Calculated properties

smithsonite (zinc carbonate) [R-3c, no. 167], Au_Zn center, substitution level 1/6 | PBE | total magnetization of the cell: 1 μB | maximum site-projected spin moment: 0.521 μB
ReVS3Te [Pmn21], sheet, 2 layers | PBE+D3(BJ) (remark: doubtful) | ionisation energy: 3.78 eV
TiTaN₂ [P-3m1, no. 164] | r²SCAN+SOC | DOS near EF (about ±0.4 eV): 0.536 states/eV per atom
Pt2Si [P31m], Au substituting for Pt (11-fold site), 1 in 18 | PBEsol | DOS near EF (about ±0.4 eV): 0.141 states/eV per atom
(100) TiWO₅ surface [Pmn2₁, no. 31], 3.8 Å thick layer | PBE | calculated bandgap: 2.70 eV
AlCu [P4/mmm, no. 123] | EAM (force field) | mean atomic volume: 14.4 Å³/atom; vs experiment: AlCu (C2/m): volume = 14.03 Å³/atom (diffraction)
α-cadmium indium selenide, In_Cd× center, pure-element reservoirs, 28-atom supercell | PBEsol | defect formation energy: 0.71 eV
SnGeF4 [C2221] | PBEsol | mean atomic volume: 16.7 Å³/atom